DFT results

Experiment gives MoP (P-6m2) a volume of 14.35 Å³/atom (diffraction). MoP (Cmcm) was studied in r2SCAN+rVV10, where its atomic volume equals 13.9 Å³ per atom.